DFT results

Crystal & Space group & Case & Method & Remark & Result & experiment \\
\hline
CsPt$_2$Cd$_3$ & #191 & - & r2SCAN & - & density ρ 9.36 g/cm^3; cohesive energy 2.83 eV atom⁻¹; density of states at the Fermi level 0.32 per eV per atom & - \\
Rb4Nb4SbO6(B2O5)3(BO3) & P1 & - & r2SCAN & - & modulus of rigidity 21 GPa; modulus of elasticity 52 GPa & - \\
La$_2$LuZr$_4$S$_{10}$ & #12 & - & r2SCAN & - & E$_{form}$ -2.11 eV atom⁻¹ & - \\
Cs$_2$CuInBi$_2$ & #72 & - & PBEsol & - & net spin moment 0.00 μB/atom & - \\
Fe2AsSe3 & P21/c & - & r2SCAN & - & density ρ 7.20 g/cm^3; decomposition energy ΔE$_d$ (compound minus competing phases) 93 meV atom⁻¹; cohesive energy 3.55 eV atom⁻¹ & - \\
RbNaIn$_2$O$_4$ & #166 & - & r2SCAN & - & average volume per atom 13.9 Å3/atom & - \\
Sb$_2$TeSe$_2$ & #165 & - & r2SCAN+D4 & - & density ρ 5.78 g/cm^3; decomposition energy ΔE$_d$ (compound minus competing phases) 58 meV atom⁻¹ & - \\
RhSn$_{10}$Ge$_4$AsO$_{32}$ & #69 & - & r2SCAN & - & density ρ 6.74 g/cm^3; decomposition energy ΔE$_d$ (compound minus competing phases) 50 meV atom⁻¹; cohesive energy 4.78 eV atom⁻¹ & - \\
InSiAsO$_6$ & #163 & neutral $\mathrm{V_{O}}$ center & HSE06 & - & net magnetic moment of the vacancy supercell relative to the pristine supercell 0.00 Bohr magnetons & - \\
Ir$_8$Ge$_7$B & #6 & - & r2SCAN & - & E$_{form}$ -0.23 eV atom⁻¹ & - \\
Na$_2$Ba$_5$Mg$_3$H$_{18}$ & #148 & - & DD-RSH-CAM with spin-orbit coupling & - & theoretical VBM–CBM gap 4.13 eV & - \\
ZnTiO$_3$ & #74 & - & r2SCAN+U & - & E$_{form}$ -2.67 eV atom⁻¹ & ZnTiO3 (R-3): formation enthalpy = -309.1 kcal/mol (298 K) \\
Co$_2$Si & #140 & - & r2SCAN & - & largest site-resolved magnetic moment 1.29 Bohr magnetons; spontaneous magnetization 0.00 T; spin polarization ratio at the Fermi energy (absolute value) 0.00 %; energy gain of the FM state over the most stable alternative spin configuration -19 meV per magnetic atom & - \\
TiIr7 & Fm-3m & (110) surface & r2SCAN & - & surface energy per unit area 3.03 J m⁻² & - \\
Zr$_2$Ni$_6$Rh & #12 & (110) facet & r2SCAN & - & work function 3.48 eV & - \\
RbErZnSe$_3$ & #63 & (010) facet & r2SCAN+rVV10 & 4f levels left out & ionisation energy 3.26 eV & - \\
Tl$_4$Sr$_8$PdUNb$_{10}$O$_{40}$ & #83 & - & r2SCANh & - & average volume per atom 14.6 Å3/atom & - \\
K4CaF6 & R-3c & - & r2SCAN & - & density ρ 2.63 g/cm^3; decomposition energy ΔE$_d$ (compound minus competing phases) 29 meV atom⁻¹; cohesive energy 4.24 eV atom⁻¹ & - \\
Li$_3$Y$_4$AgSe$_8$ & #166 & - & r2SCAN & - & modulus of rigidity 24 GPa; modulus of elasticity 62 GPa & - \\
Pd$_2$Nb$_5$Mo$_2$N$_6$ & #160 & - & r2SCAN+rVV10 & - & net spin moment 0.00 μB/atom & - \\
GaTaO$_4$ & #109 & start: r²SCAN & GW (G0W0@r2SCAN) & - & theoretical VBM–CBM gap 4.45 eV & GaTaO4 (P2/c): band gap = 4.61 eV (powder, diffuse reflectance) \\
NaNb$_2$O$_5$ & #63 & - & r2SCAN & - & B$_0$ 143 GPa & - \\
Sc$_2$HfIr & #63 & - & r2SCAN & - & E$_{form}$ -0.57 eV atom⁻¹ & - \\
NaAlSi & P63/mmc & (10-12) surface & r2SCAN & perhaps lowered by a distortion & surface energy per unit area 0.46 J m⁻² & - \\